How well do first-principles methods describe Zn2Mo3O8 (P63mc)?

Band gap. Calculations give 2.08 eV with TASK, on the r²SCAN+U structure, 3.24 eV with r²SCAN with its own U and V, on the r²SCAN+U structure, 2.93 eV with HSE06, 1.92 eV with r²SCAN+D3, 1.66 eV with LDA, 3.76 eV with PBE0, 2.90 eV with GW (G0W0@r²SCAN), 2.96 eV with an optimally tuned hybrid with spin-orbit coupling, on the r²SCAN+U structure, 1.92 eV with r²SCAN+D4, 2.03 eV with LAK, 1.92 eV with r2SCAN, 1.67 eV with PBEsol, 1.67 eV with r²SCAN+U's gap plus its shift to 300 K, by r²SCAN's harmonic phonons, and in part a learned potential's expansion of a structure that it relaxed and DFT didn't, on the r²SCAN+U structure and 3.00 eV with HSE06+D3. Experiment gives 1.55 eV (single crystal, photoelectrochemical photocurrent spectrum), 1.75 eV (polar hexagonal A2Mo3O8 (kamiokite type), single crystal, optical transmittance) and 1.9 eV.

Lattice constant c. Calculations give 10.07 Å with PBE, 9.967 Å with PBE0, 9.933 Å with r2SCAN, 9.887 Å with r²SCAN0, 10.17 Å with vdW-DF2, 10.16 Å with BLYP, 9.897 Å with SCAN, 9.855 Å with HSE06+D3, 9.77 Å with LDA, 9.973 Å with HSE06, 9.942 Å with revPBE+D3, 9.915 Å with PBEsol, 9.953 Å with optB86b-vdW and 10.17 Å with revPBE. In the lab it is 9.9 Å (single crystal, single-crystal X-ray diffraction) and 9.903 Å (diffraction).